When MnB2 (P6/mmm) is measured, the volume is 7.93 Å³/atom (diffraction).
Q: What does PET-OMat-S (machine-learned potential) give for MnB2 (P6/mmm)?
A: The V/N is 7.5 Å^3/atom.

Task: estimate the PET-OMAD-S (machine-learned potential) result for ordered HgSe<sub>0.8</sub>Te<sub>0.2</sub> (P3m1) (uniaxial strain ε = -0.5% along [0001]).
Answer: V/N 29.9 Å^3/atom